DFT results

Experiment gives WRh3 (P63/mmc) a volume of 14.00 Å³/atom (diffraction). Within DFT (r2SCAN), WRh3 (I4/mmm, no. 139) is found to have a V/N of 14.1 Å³ per atom. Within DFT-PBEsol, CaZnPH (R-3m) is found to have a V/N of 16.2 Å³ per atom. As measured, U2N2Te (I4/mmm) has a volume of 19.80 Å³/atom (diffraction). Within DFT (r2SCAN), U2N2Te (I4/mmm, no. 139) is found to have a V/N of 19.5 Å³ per atom. InNiO3 (Pnma, no. 62) was studied in DFT (r2SCAN), where its V/N equals 10.1 Å³ per atom. Sc5Ir4Pd (P4/mmm) was studied in PET-OMAD-S (machine-learned potential), where its V/N equals 16.5 Å³ per atom. In experiments on NiSe (P63/mmc), the volume is 15.51 Å³/atom (diffraction). Within rVV10, nickel selenide (R-3m, no. 166) is found to have a V/N of 18.6 Å³ per atom. Within DFT (r2SCAN), Sn3Si4C3 (Cm, no. 8) is found to have a V/N of 16.4 Å³ per atom. Within DFT-PBEsol, Ta8In2SnPbC4 (Imm2) is found to have a V/N of 15.5 Å³ per atom. Within PET-MAD-S 1.6 (machine-learned potential), Rb2WClI3Br2 (Cm, no. 8) is found to have a V/N of 36.0 Å³ per atom. Within r²SCAN+D3(BJ), Sn3S2Se4 (C2/m, no. 12) is found to have a V/N of 25.3 Å³ per atom. Within DFT (r2SCAN), MgSc2Hf (R-3m, no. 166) is found to have a V/N of 23.7 Å³ per atom. Pb3ZnSSe3 (Amm2, no. 38) was studied in DFT (LDA), where its V/N equals 26.1 Å³ per atom. Zr4N4AtI3 (Fmm2, no. 42) was studied in PET-MAD-S 1.6+D3(BJ) (machine-learned potential), where its V/N equals 24.4 Å³ per atom. Sn5As4P (I4/mmm, no. 139) was studied in DFT-PBEsol, where its V/N equals 22.9 Å³ per atom. In the lab, TiAl2 (Cmmm) shows a volume of 16.09 Å³/atom (diffraction). TiAl2 (P63/mmc) was studied in EAM (force field), where its V/N equals 16.2 Å³ per atom. Within DFT (r2SCAN), NbVO5 (P-1, no. 2) is found to have a V/N of 11.1 Å³ per atom.